DFT results

According to r2SCAN, Ga2InPAs2 (space group P3m1) (under biaxial strain of +3% in the (0001) plane) has a V/N of 25 A^3/atom.
According to mBEEF, TiCuAl2 (space group P4/mmm) has a DOS within ~0.2 eV of EF of 0.477 states/eV per atom and a Fermi velocity averaged over the Fermi surface of 4.527 10⁵ m/s.
At the PBEsol level, VNi6Ge6 (space group P6/mmm) (constrained to the HfNi6Ge6 lattice) shows an average distance from each atom to its closest neighbor of 2.448 angstrom and a mean distance between the vanadium site and the 20 closest atoms of 3.029 angstrom.
According to r²SCAN+rVV10, Hf3Ir5 (space group Pbam) (remark: doubtful: the average over energy may be far from the value at the Fermi level itself, and can even change the other way) has a DOS within ~0.4 eV of EF of 0.383 states/eV per atom.
At the AM05 level, Sc5Hf3N8 (space group R-3m) shows a computed Eg of 0.0 eV.
According to r2SCAN, Pb2SiGe2 (space group R3m) (constrained to the Sn2SiGe2 lattice) has an average distance from each atom to its closest neighbor of 2.527 angstrom and a mean distance between the lead site and the 4 closest atoms of 2.733 angstrom.
At the TASK level, Sr2PI (space group R-3m) (constrained to the Sr2AsI lattice) shows a computed smallest valence-to-conduction band gap at the same k-point of 3.014 eV.
At the r2SCAN level, Rb2MgCdF6 (space group Fm-3m) (under biaxial strain of +2% in the (001) plane) shows an average electron effective mass of 0.55 m₀.
At the LDA level, Li4HfS4 (space group I-42m) shows an E_f of -1.4 eV/atom.
According to HSE06, Ba4Mg3Cd (space group P4/mmm) has a DOS within ~0.2 eV of EF of 0.775 states/eV per atom, a G_VRH of 13.13 GPa, a Young's modulus E in the Hill approximation of 31.35 GPa, a single-crystal elastic constant C11 of 28.12 GPa, a single-crystal elastic constant C12 of 11.86 GPa and a single-crystal elastic constant C13 of 11.19 GPa.
At the rVV10 level, C22H24S2 (space group P-1) (external pressure of 1 GPa) (remark: doubtful) shows an average electron effective mass of 5.47 m₀.
According to r2SCAN, Hf3Mn2Pd (space group P4/mmm) (-2% biaxial strain in the (110) plane) has an out-of-plane strain ε⊥ for the (110) orientation of 1.812 %.
At the OFR2 level, AlAsSSe3 (space group P1) (+1.6% uniaxial strain parallel to [010]) shows a computed Eg of 0.8 eV.
At the r²SCAN+D3(BJ) level, Ta3MoSe8 (space group Imm2) (-0.5% uniaxial strain parallel to [100]) shows a maximum first-shell bond length around molybdenum of 2.556 angstrom and an average Poisson strain of 0.107 %.
According to PBEsol, Ag6CdGe (space group P4/mmm) has a bulk modulus B of 109 GPa.
At the GW (G0W0@PBEsol) level, CaTiO3 (space group P4mm) shows a computed Eg of 4.1 eV. In the lab, CaTiO3 (orthorhombic perovskite, Pnma) shows a band gap of 3.62 eV (powder, 300 K, UV-vis diffuse reflectance).
According to PBEsol, TiNbRh2Cu (space group Ama2) (on the lattice of TiNbCo2Cu) has a DOS within ~0.4 eV of EF of 0.711 states/eV per atom.
At the r2SCAN level, Fr3KBr4 (space group Cmmm) (+3% uniaxial strain parallel to [010]) shows a strain energy of 3.198 meV per atom and an axial stress under uniaxial loading (tensile positive) of 0.712 GPa.
According to HSE06, Pt4CoAl5 (space group P4/mmm) has a net magnetization of 0.1 μ_B/atom.
At the rVV10 level, La2SeO5 (space group Aem2) shows an E_f of -2.7 eV/atom.
According to PBEsol+SOC, TiNb2Pb (space group P4_2/mmc) has a DOS within ~0.2 eV of EF of 1.596 states/eV per atom, a maximum local spin moment of 0.147 Bohr magnetons and a largest single-atom μ_orb (magnitude) of 0.006 Bohr magnetons.
According to optB88-vdW, CoPd3 (space group P4/nmm) (constrained to the CoNi3 lattice) has a net magnetization of 0.4 μ_B/atom. When unstrained CoPd3 (phase not stated) is measured, the saturation moment per atom is 0.84 μB.
According to HSE06, Ag2SnSe2Te (space group Cmc2_1) (external pressure of 1 GPa) has a V/N of 29 A^3/atom.
According to PBEsol, Ni4AgSn (space group C2/m) has a V/N of 13 A^3/atom.